Computed values

Compound & Space group & Case & measured & Theory & Remark & Result \\
\hline
trigonal Si2CGe & P3m1, #156 & -0.5% biaxial strain in the (0001) plane & - & GFN1-xTB (tight binding) & - & density of states within about 0.4 eV of the Fermi level 0.116 states/eV per atom; energy relative to the unstrained cell 0.517 meV/atom; mean in-plane stress, positive in tension -1.022 GPa \\
trigonal CrTiWN3 & P-3m1, #164 & - & - & PBEsol & - & density of states within about 0.4 eV of the Fermi level 0.535 states/eV per atom; spin polarisation near the Fermi level 14.44 %; largest spin moment on one atom 1.981 μB \\
monoclinic ZrTiTa2Ir4Si4 & Pm, #6 & -3% biaxial strain in the (001) plane, other dimensions held & - & r2SCAN+rVV10 & - & density of states within about 0.4 eV of the Fermi level 0.450 states/eV per atom \\
TiAlNb5Ru7 & Amm2 & +3% uniaxial strain along [010] & - & PBE & doubtful: the average over energy may be far from the value at the Fermi level itself, and can even change the other way & density of states within about 0.4 eV of the Fermi level 0.779 states/eV per atom \\
tetragonal FePt3 & P4/mmm, #123 & +1.6% uniaxial strain along [001], other dimensions held & unstrained FePt3 (Pm-3m): ordered moment = 3.3 μB (for Fe, neutron diffraction) & PBEsol & - & density of states within about 0.4 eV of the Fermi level 0.966 states/eV per atom; largest spin moment on one atom 3.248 μB; energy relative to the unstrained cell 3.905 meV/atom; uniaxial stress, positive in tension 5.514 GPa \\
trigonal ZrTiMo4N6 & P-3m1, #164 & - & - & PW91 & - & density of states within about 0.4 eV of the Fermi level 0.390 states/eV per atom \\
tetragonal ZrV2H4 & I41/a, #88 & - & - & PBE & - & density of states within about 0.4 eV of the Fermi level 0.512 states/eV per atom \\
LaRu3GeSi & P-6c2 & - & - & LDA & - & density of states within about 0.4 eV of the Fermi level 0.805 states/eV per atom \\